Simulation summary

rhombohedral ordered Zn0.5Hg0.5Se0.5Te0.5 [R3m] / PET-OMAD-S (machine-learned potential) / cell volume per atom 28.3 Å³/atom
orthorhombic WNbC2 [Imm2] / r2SCAN meta-GGA / cell volume per atom 11.0 Å³/atom
NaLaS2 [R-3m] / PET-OMAD-S (machine-learned potential) / cell volume per atom 25.0 Å³/atom
tetragonal Ge2SiC [P-4m2], +1.5% biaxial strain in the (001) plane / DFT (PBE) / cell volume per atom 17.3 Å³/atom
zinc-blende AlAs [F-43m], +1.5% uniaxial strain along [110] / DFT-LDA / cell volume per atom 22.5 Å³/atom [experiment: unstrained AlAs (F-43m): volume 22.67 Å³/atom (diffraction)]
hexagonal Y2O3 [P-3m1] / DFT (PBE) / cell volume per atom 13.8 Å³/atom [experiment: Y2O3 (Ia-3): volume 14.91 Å³/atom (diffraction)]
tetragonal K2CdCl4 [I4/mmm] / r2SCAN meta-GGA / cell volume per atom 30.1 Å³/atom
Li2ZrN2 [P-3m1], -1% uniaxial strain along [11-20] / PET-OMat-S (machine-learned potential) / cell volume per atom 10.2 Å³/atom
tetragonal ordered Ge0.25Si0.75 [P-4m2], -0.8% biaxial strain in the (001) plane / DFT (PBEsol) / cell volume per atom 20.4 Å³/atom
Ag [Fm-3m], at 5 GPa / r2SCAN meta-GGA / cell volume per atom 16.6 Å³/atom [experiment: Ag (Fm-3m) at ambient pressure: volume 17.05 Å³/atom (293 K, diffraction)]
GaAlP2 [P3m1], -1% uniaxial strain along [0001] / PET-OMat-S (machine-learned potential) / cell volume per atom 20.8 Å³/atom
antifluorite Li2S, at 1.5 GPa / MS2 / cell volume per atom 14.8 Å³/atom [experiment: Li2S (Fm-3m) at ambient pressure: volume 15.62 Å³/atom (diffraction)]
zinc blende ZnSe [F-43m], +2% uniaxial strain along [001] / DFT (PBEsol) / cell volume per atom 22.5 Å³/atom [experiment: unstrained ZnSe (F-43m): volume 22.76 Å³/atom (diffraction)]
nickeline (NiAs), at 8 GPa / r2SCAN meta-GGA / cell volume per atom 13.4 Å³/atom [experiment: NiAs (P63/mmc) at ambient pressure: volume 14.07 Å³/atom (diffraction)]
perovskite KTaO3, +1% biaxial strain in the (001) plane / PW91 / cell volume per atom 13.2 Å³/atom [experiment: unstrained KTaO3 (Pm-3m): volume 12.69 Å³/atom (298 K, diffraction)]
CuAu-ordered GaAs0.5P0.5 [P-4m2] / PET-OMAD-S (machine-learned potential) / cell volume per atom 21.4 Å³/atom
LaCu2 [P6/mmm], at 7.5 GPa / DFT (PBEsol) / cell volume per atom 18.1 Å³/atom [experiment: LaCu2 (P6/mmm) at ambient pressure: volume 20.81 Å³/atom (diffraction)]
rhombohedral Ta2Mo3 [R-3m] / r2SCAN meta-GGA / cell volume per atom 16.5 Å³/atom
cubic CdTe [F-43m], +1.5% biaxial strain in the (001) plane / DFT (PBEsol) / cell volume per atom 34.2 Å³/atom [experiment: unstrained CdTe (F-43m): volume 34.01 Å³/atom (diffraction)]
rhombohedral ordered Sc0.25In0.5Ga0.25N [R-3m] / PET-OMat-S (machine-learned potential) / cell volume per atom 11.9 Å³/atom
rhombohedral ordered Al0.5Ga0.5N [R-3m] / DFT (PBEsol) / cell volume per atom 8.9 Å³/atom
rock salt BaSe [Fm-3m] / DFT-LDA / cell volume per atom 34.2 Å³/atom [experiment: volume 35.94 Å³/atom (diffraction)]
CsCl-type LaMg / WC / cell volume per atom 30.0 Å³/atom [experiment: volume 31.17 Å³/atom (diffraction)]
rhombohedral CdCS3 [R-3c] / DFT-LDA / cell volume per atom 18.7 Å³/atom